formula, symmetry, system, experiment, method, remark, B0 [GPa]
SnGe, F-43m, -, -, PBE, -, 45
BaMgOSe, Pm, -, -, SevenNet-l3i5 (machine-learned potential), -, 37
monoclinic Au₂GeO₂, #15, -, -, MACE-MPA-0 (machine-learned potential), -, 56
VHfCN, R3m, -, -, SevenNet-l3i5 (machine-learned potential), -, 309
MgCu2-type Pd₂Ba, -, on the lattice of BaRh2, -, MACE-MPA-0 (machine-learned potential), -, 90
Zr2TiSiO8, Cmm2, -, -, rigid-ion Morse (force field), -, 256
cubic Mo₃Nb, #223, -, -, MACE-MPA-0 (machine-learned potential), -, 169
tetragonal NbAs, #109, -, "bulk modulus 180 GPa (tetragonal, high-pressure XRD)", LDA, -, 186
trigonal ordered Sn₀.₁₂₅Si₀.₈₇₅C, #156, -, -, MACE-MPA-0 (machine-learned potential), -, 204
tetragonal Sn₂LaCsS₆, #123, -, -, PET-OMat-S (machine-learned potential), -, 54
orthorhombic ordered GaP₀.₂₅Sb₀.₇₅, #25, -, -, PBEsol, -, 57
orthorhombic WHfSi₄, #38, -, -, PET-OMat-S (machine-learned potential), -, 151
Ag3Al5, P4/mmm, -, -, EAM (force field), -, 101
hexagonal diamond Sn, #194, -, "Sn (β, I41/amd): bulk modulus 58.2 GPa (293 K)", revPBE, -, 34
MnFeNi6, P4/mmm, -, -, SevenNet-0 (machine-learned potential), -, 172
TaNbP2, Pc, Pc order with 38% unlike pairs, -, PET-OMat-S (machine-learned potential), -, 197
tetragonal ordered Ta₀.₅Nb₀.₅Ru, #123, -, -, PET-OMAD-S (machine-learned potential), -, 236
monoclinic NiZr₇Si₈, #6, -, -, MACE-MPA-0 (machine-learned potential), -, 126
bcc W, -, -, "bulk modulus 300 GPa (single crystal, from elastic constants)", PBE, -, 308
Fe, Fm-3m, -, "Fe (bcc, Im-3m): bulk modulus 169.8 GPa", PBEsol, doubtful, 298
trigonal Sc₂Ge₂Te₅, #164, -, -, LDA, -, 41
CdMn5Te6, C2/m, -, -, MACE-MPA-0 (machine-learned potential), doubtful: it relaxed to a cell whose proportions differ from the given one's by over 8%, 42
NiPt, P4/mmm, on the lattice of NiFe, -, PET-OMat-S (machine-learned potential), -, 513
orthorhombic CdCl₂, #58, -, -, PET-OMAD-S (machine-learned potential), -, 35
Co3Cu, C2/m, -, -, EAM (force field), -, 166
trigonal AlGa₂N₂P, #156, -, -, PET-MAD-S 1.6 (machine-learned potential), -, 144
monoclinic Ba₂Sb₂O₅, #14, -, -, SevenNet-l3i5 (machine-learned potential), -, 32
orthorhombic Ca₃AsSb, #25, -, -, PET-OMAD-S (machine-learned potential), -, 30
monoclinic Bi₄CuAu₃, #10, -, -, PET-MAD-S 1.6 (machine-learned potential), -, 78
tetragonal AgKTe, #129, -, -, PET-MAD-S 1.6+D3(BJ) (machine-learned potential), -, 29
Ga2PAs, P3m1, -, -, GFN1-xTB (tight binding), -, 63
trigonal CSi₃, #156, -, -, PET-MAD-S 1.6 (machine-learned potential), -, 114